Computed values

PBE predicts that PbAu$_{2}$PSb [Amm2] ([010] axis strained uniaxially by +3.6%) has a density of states within about 0.2 eV of the Fermi level of 0.353 states/eV per atom.
AM05 predicts that ZrN [Fm-3m] (at 9 GPa) has a volume of 11 Å³ per atom. In experiments on ZrN (Fm-3m) at ambient pressure, the volume is 11.99 Å³/atom (diffraction).
PBEsol predicts that MgZn3O4 [P3m1] has a hole mass (harmonic mean over directions) of 0.676 m_e.
PBE gives VO$_{2}$(B) [C2/m] a net magnetic moment of 0.3 μB per atom.
PBEsol+D3 predicts that CaK$_{2}$C$_{2}$O$_{6}$ [R-3m] has a hole mass (harmonic mean over directions) of 2.132 m_e.
r²SCAN0 predicts that MgSeO$_{4}$ [Cmcm] has a computed band gap of 6.2 eV.
PBE0@PBE predicts that HfSnO4 [I41/a] has a computed smallest direct gap of 5.548 eV.
r2SCAN gives Pd$_{3}$Pt$_{4}$CoSi$_{8}$ [Pm] ([100] axis strained uniaxially by +2.4%) a lattice constant a of 5.653 Å, a lattice constant b of 3.474 Å, a lattice constant c of 11.93 Å, a density of 9.807 g/cm³, a mean distance to the nearest neighbour of 2.388 Å and a shortest distance from Si to its first shell of neighbours of 2.306 Å.